Calculated properties

We ran vdW-DF-cx on 39R-SiC (remark: doubtful: it includes the strain energy of another functional's geometry) and found that its formation energy is -0.2 eV atom⁻¹. Experimentally, SiC (F-43m) has a formation enthalpy of -73.1 kJ/mol (give or take 0.033, at 298 K). We ran PBEsol on MnB2ZrO6 [R-3, rhombohedral] (remark: doubtful: it includes the strain energy of another functional's geometry) and found that its formation energy is -2.5 eV atom⁻¹. When La3Fe2AlO9 (lanthanum iron aluminum oxide) [Cmmm, orthorhombic] is calculated with LDA (remark: doubtful: it includes the strain energy of another functional's geometry), the formation energy is -3.0 eV atom⁻¹. When Cu2TaN2Br [P-6m2, hexagonal] is calculated with LDA, the formation energy is -0.4 eV atom⁻¹. We ran PET-OMAD-S (machine-learned potential) on HfTi3C4 [P-43m] and found that its formation energy is -0.1 eV atom⁻¹. When Cd2HgZnS4 (cadmium mercury zinc sulfide) [P3m1, trigonal] (P3m1 configuration, 30% heteroatomic pairs) is calculated with PBEsol, the formation energy is -0.5 eV atom⁻¹. We ran PET-OMAD-S (machine-learned potential) on InGaBN3 [P3m1] and found that its formation energy is -0.2 eV atom⁻¹. When InGa4As3Sb2 [Cm, monoclinic] is calculated with PBE, the formation energy is -0.2 eV atom⁻¹. When NbWMo2S8 (niobium tungsten molybdenum sulfide) [Cm, monoclinic] is calculated with PBE+D3(BJ), the formation energy is -1.0 eV atom⁻¹. When Na2Hf2O5 (sodium hafnium oxide) [P4/mmm, tetragonal] is calculated with PBE, the formation energy is -2.7 eV atom⁻¹. We ran PW91 on Li2CuAs [Fm-3m] and found that its formation energy is -0.4 eV atom⁻¹. When Sr3CoGe5O14 [P321, trigonal] is calculated with PBE+U, the formation energy is -2.5 eV atom⁻¹.